First-principles data

Formula, Symmetry, System, Theory, Remark, Highest-frequency Γ mode without LO–TO splitting [cm-1], experiment
AlInZnZr, #47, -, LDA, without LO-TO splitting, 308, -
TeI3, Cm, on the lattice of TeBr3, r2SCAN+D3(BJ), without LO-TO splitting, 192, -
MgBa5, #189, -, MACE-MPA-0 (machine-learned potential), without LO-TO splitting, 78, -
Pb4CGe3, #115, -1.5% biaxial strain in the (001) plane, HSE06, without LO-TO splitting, 416, -
NbMo2Si6, C222, -, PBEsol, without LO-TO splitting, 424, -
NbTaAs2, #44, -, LDA, without LO-TO splitting, 280, -
Be4HgSe2Te3, #160, -, SevenNet-0 (machine-learned potential), without LO-TO splitting, 513, -
LaNa2KI6, #146, -, PBEsol, without LO-TO splitting, 152, -
IrSnF6, #148, on the lattice of PbIrF6, SevenNet-l3i5 (machine-learned potential), without LO-TO splitting, 544, -
Ir2Nb5Ta, #139, -, PBEsol, without LO-TO splitting, 236, -
3R-TaS2, -, -2% biaxial strain in the (0001) plane, rev-vdW-DF2, without LO-TO splitting, 405, "unstrained TaS2 (2H, P63/mmc): highest zone-centre phonon 404 cm⁻¹ (single crystal, 300 K, Raman spectroscopy)"
Hf3S3Se2Te, #156, -, r2SCAN+D3(BJ), without LO-TO splitting, 318, -
GeSi3, #10, "-1.5% biaxial strain in the (010) plane, other dimensions held", GFN1-xTB (tight binding), without LO-TO splitting, 468, "Si0.75Ge0.25 (diamond-type random alloy, Fd-3m): highest zone-centre phonon 502 cm⁻¹ (film, 300 K, Raman scattering)"
AlZnAgSc, #216, +1% biaxial strain in the (001) plane, MACE-MPA-0 (machine-learned potential), without LO-TO splitting, 231, -
CuW2Ta2, #12, -, PBEsol, without LO-TO splitting, 185, -
PbGe9, #119, -, GFN1-xTB (tight binding), without LO-TO splitting, 218, -
Li2RbCs3P2, #6, -, PET-MAD-S 1.6 (machine-learned potential), without LO-TO splitting, 517, -
half-Heusler HfPtGe, F-43m, +1.2% uniaxial strain along [001], LDA, without LO-TO splitting, 187, -
CS2, R-3c, at 4 GPa, rVV10, without LO-TO splitting, 1535, CS2 (Cmce) at ambient pressure: highest zone-centre phonon 1530 cm⁻¹ (ATR infrared)
Fe8B3C, #89, -, MACE-MPA-0 (machine-learned potential), without LO-TO splitting, 524, -
Al3Ag4, #71, -1% biaxial strain in the (001) plane, PBEsol, without LO-TO splitting, 284, -
CrBa2SbO6, #225, -, N12, without LO-TO splitting, 743, -
stannite SnMnCu2Se4, #121, -, PBEsol, without LO-TO splitting, 237, -
NbTaSb2, #25, -, PBEsol, without LO-TO splitting, 243, -